DFT results

* fcc Ir (Fm-3m, No. 225), 7.5 GPa: DFT-PBEsol atomic volume 13.8 Å^3/atom; vs measured: Ir (Fm-3m) at ambient pressure: volume 14.15 Å³/atom (diffraction)
* Nb<sub>4</sub>Fe<sub>4</sub>Sb<sub>3</sub>As (P-43m, No. 215): DFT-PBEsol atomic volume 16.5 Å^3/atom
* rock-salt NbC, 5 GPa: MEAM (force field) atomic volume 11.7 Å^3/atom; vs measured: NbC (Fm-3m) at ambient pressure: volume 11.16 Å³/atom (diffraction)
* Al<sub>4</sub>N<sub>3</sub>As (R3m, No. 160): DFT-PBEsol atomic volume 13.0 Å^3/atom
* ringwoodite (Mg<sub>2</sub>SiO<sub>4</sub>), uniaxial strain ε = +0.8% along [001]: rigid-ion Morse (force field) atomic volume 9.7 Å^3/atom; vs measured: unstrained Mg2SiO4 (Fd-3m): volume 9.36 Å³/atom (diffraction)
* Fe<sub>3</sub>Ag (Pm-3m, No. 221): EAM (force field) atomic volume 13.8 Å^3/atom
* ordered Ga<sub>0.5</sub>Al<sub>0.5</sub>P (I-42d, No. 122): PET-OMAD-S (machine-learned potential) atomic volume 20.3 Å^3/atom
* β-SiC, uniaxial strain ε = -1% along [001]: PET-OMAD-S (machine-learned potential) atomic volume 10.3 Å^3/atom; vs measured: unstrained SiC (F-43m): volume 10.35 Å³/atom (diffraction)
* B2 RuAl (Pm-3m, No. 221), 12 GPa: DFT-PBEsol atomic volume 12.5 Å^3/atom; vs measured: RuAl (Pm-3m) at ambient pressure: volume 13.39 Å³/atom (diffraction)
* zinc-blende CdTe (F-43m, No. 216): DFT-PBE atomic volume 35.9 Å^3/atom; vs measured: volume 34.01 Å³/atom (diffraction)
* Pt2CuAl (I-4m2): DFT (LDA) atomic volume 13.6 Å^3/atom
* In (I4/mmm), +3% uniaxial strain along [100]: DFT-PBE atomic volume 27.6 Å^3/atom; vs measured: unstrained In (I4/mmm): volume 25.49 Å³/atom (diffraction)
* Li<sub>2</sub>PtIn (F-43m, No. 216): revTPSS atomic volume 15.5 Å^3/atom
* W<sub>3</sub>Ag (Cmmm, No. 65): DFT-PBEsol atomic volume 15.9 Å^3/atom
* B<sub>2</sub>NP (Amm2, No. 38), uniaxial strain ε = -4.5% along [100]: PBE+D3(BJ) atomic volume 10.1 Å^3/atom
* rock-salt LiCl (Fm-3m): DFT (LDA) atomic volume 15.3 Å^3/atom; vs measured: volume 17.00 Å³/atom (diffraction)
* rhombohedral perovskite LaAlO<sub>3</sub>: DFT-PBEsol atomic volume 10.8 Å^3/atom; vs measured: volume 10.85 Å³/atom (diffraction)
* NiAs-type SnCu, uniaxial strain ε = -2% along [0001]: DFT-PBEsol atomic volume 18.1 Å^3/atom; vs measured: unstrained SnCu (P63/mmc): volume 19.33 Å³/atom (diffraction)
* hcp Rb (P6<sub>3</sub>/mmc, No. 194): SevenNet-0 (machine-learned potential) (remark: doubtful: the result may have an error that comes from the set-up or the analysis) atomic volume 91.2 Å^3/atom; vs measured: Rb (Im-3m): volume 88.23 Å³/atom (77 K, diffraction)
* ordered Ga<sub>0.25</sub>Al<sub>0.75</sub>N (P-4m2, No. 115), uniaxial strain ε = +3% along [001]: SCAN atomic volume 10.7 Å^3/atom
* ε-HfH2 (I4/mmm), +1.6% biaxial strain in the (001) plane: DFT (r2SCAN) atomic volume 8.7 Å^3/atom; vs measured: unstrained HfH2 (I4/mmm): volume 8.79 Å³/atom (diffraction)
* cubic diamond (C): RPBE atomic volume 5.8 Å^3/atom; vs measured: volume 5.67 Å³/atom (303 K, diffraction)
* Au<sub>2</sub>S (Pn-3m, No. 224), 1 GPa: PET-MAD-S 1.6 (machine-learned potential) atomic volume 24.5 Å^3/atom; vs measured: Au2S (Pn-3m) at ambient pressure: volume 21.09 Å³/atom (diffraction)
* LaZn (Pm-3m, No. 221): DFT (r2SCAN) atomic volume 26.4 Å^3/atom; vs measured: volume 26.37 Å³/atom (diffraction)